DFT results

GGA-PBEsol gives rhombohedral Br1 Cl1 K2 (No. 166) (+1% biaxial strain in the (0001) plane, other dimensions held) an energy relative to the unstrained cell of 0.581 meV/atom and a mean in-plane stress, positive in tension of 0.356 GPa.
r²SCAN gives rhombohedral Al1 S1 Se1 Tl1 (No. 160) (+2.25% biaxial strain in the (0001) plane) a volume of 23.1 Å³ per atom.
rev-vdW-DF2 predicts that Sn3SeO6 (P-1) has a formation energy of -1.17 eV per atom.
GGA-PBEsol predicts that orthorhombic Cl1 Ge1 Sb1 Sn1 (No. 38) has a density of states within about 0.2 eV of the Fermi level of 0.455 states/eV per atom and a mean Fermi velocity of 6.344 10⁵ m/s.
r²SCAN gives orthorhombic O9 Pb3 Ti2 Zr1 (No. 25) (+3% biaxial strain in the (010) plane) (remark: doubtful) a lattice constant c of 4.450 Å.
r²SCAN+rVV10 gives trigonal Mo3 Re1 S7 Te1 (No. 156) a density of states within about 0.4 eV of the Fermi level of 0.190 states/eV per atom.
GGA-PBEsol gives orthorhombic As3 Bi1 Ga3 In1 (No. 38) (at 3 GPa) a volume of 24.9 Å³ per atom.
optB88-vdW gives W3MoSi8 (P2/m) a volume of 14.0 Å³ per atom.
GGA-PBEsol gives tetragonal In1 Ni1 Si1 (No. 107) a density of 7.142 g/cm³, a mean distance to the nearest neighbour of 2.526 Å, a lattice constant a of 2.904 Å, a lattice constant c of 11.11 Å and a mean distance from the Ni site to its 4 nearest neighbours of 2.372 Å.
GGA-PBE predicts that tetragonal K2 Nb1 S6 Ta1 (No. 123) has a volume of 23.1 Å³ per atom.
GGA-PBEsol predicts that ScInN2 (R-3m) (+1.6% biaxial strain in the (0001) plane) has a lattice constant a of 3.300 Å, a lattice constant c of 15.41 Å, a density of 6.435 g/cm³, a mean distance to the nearest neighbour of 2.279 Å, a shortest distance from In to its first shell of neighbours of 2.337 Å and a longest distance from In to its first shell of neighbours of 2.337 Å.
PBE+D3(BJ) gives CuCl2 (R-3m) a volume of 19.5 Å³ per atom. Experimentally, CuCl2 (C2/m) has a volume of 21.92 Å³/atom (diffraction).